We ran HSE06 on trigonal Rb3LaSb2O6 (P-3m1) and found that its atomic volume is 22 Å³ per atom.

When rhombohedral Mg3In2Se6 (R3) is calculated with r²SCAN, the net magnetic moment μ is 0.0 μ_B/atom.

We ran r²SCAN on the neutral nitrogen vacancy (VN) in monoclinic LaN2 (C2/c) and found that its net moment change per monovacancy (ΔM_vac) is 0.00 μB.

We ran HSE06 on CaTi2O5 (Pbam) and found that its theoretical lowest direct bandgap is 4.35 eV.

We ran r²SCAN on orthorhombic In4Se3 (Pnnm) and found that its atomic volume is 29 Å³ per atom.

When the (100) surface of orthorhombic Cs2Sn2O3 (Pnma) is calculated with r2SCAN+rVV10, the ionization potential (IP) is 3.6 eV.

When a cobalt interstitial defect (Co_i) in beta-SnS (Cmcm) is calculated with the study of a defect (r2SCAN+rVV10, against HSE06's band edges), the defect formation energy (DFE) with EF at the center of the band gap, under defect-favoring growth conditions is 1.10 eV and the midgap interstitial formation energy E_form relative to the elemental phase is 0.85 eV.

When the (111) surface of cubic Ti3SnC (Pm-3m) is calculated with r²SCAN, the work function φ is 4.4 eV.

When CaMg28HgCr2O32 (Fmmm) is calculated with HSE06, the mass density is 4.09 g cm⁻³ and the ΔE vs. competing phases is 129 meV atom⁻¹.

We ran HSE06 on olivine-type Ca2GeS4 and found that its theoretical band gap is 3.7 eV.

When triclinic Ba24NiMo7O48 (P1) is calculated with r²SCAN (remark: the magnetic order is undecided), the net magnetic moment μ is 0.0 μ_B/atom.

We ran r2SCAN+rVV10 on orthorhombic K2MnF8 (Pnma) and found that its mass density is 3.35 g cm⁻³, its ΔE vs. competing phases is 234 meV atom⁻¹ and its E_coh per atom is 3.40 eV atom⁻¹.

When monoclinic YWN3 (C2/c) is calculated with r²SCAN, the formation energy per atom is -1.2 eV atom⁻¹.

When orthorhombic BiB31N32 (Imm2) is calculated with HSE06+D3, the mass density is 2.79 g cm⁻³ and the ΔE vs. competing phases is 224 meV atom⁻¹.

We ran LDA on the (131) surface of orthorhombic LaPd3Pt2 (Cmmm) and found that its work function φ is 4.8 eV.

Measurements on Na2GeSe3 (P21/c) find a band gap of 2.6 eV (absorption edge in optical transmission). We ran HSE06 on Na2GeSe3 (P21/c) and found that its theoretical lowest direct bandgap is 2.65 eV and its bandgap calculated with spin–orbit coupling (SOC) is 2.60 eV.